Simulation summary

formula  space group  system  expt.  theory  result
H6 Lu1 Na1 Ru1  F-43m  -  -  TM  atomic volume 8.8 Å^3/atom
stolzite (PbWO4)  -  -  optical gap 3.8 eV (Urbach fit of room-temperature absorption edge)  ωB97X  computed smallest valence-to-conduction band gap at the same k-point 9.457 eV
As4 Ga4 In1 Sb1  Imm2  -  -  SCAN  computed band-gap energy 0.00 eV
Ag2 B1 Se4 Tl1  I-4  -  -  HSE06 hybrid DFT  computed smallest valence-to-conduction band gap at the same k-point 1.119 eV
Cu3 In2 K1 P2  R-3m  in the unit cell of KNa2Cu3P2  -  r²SCAN+rVV10  DOS within ~0.2 eV of EF 0.403 states/eV per atom
ordered Ge0.25Si0.75  I-42d  -1.5% uniaxial deformation along [100]  -  GFN1-xTB (tight binding)  atomic volume 22.4 Å^3/atom
C1 Ge4 Si5  I-4m2  -  -  GFN1-xTB (tight binding)  bulk modulus 95 GPa
C1 F1 K1 O3 Sr1  P-6m2  -  volume 16.07 Å³/atom (293 K, diffraction)  r2SCAN meta-GGA  atomic volume 16.1 Å^3/atom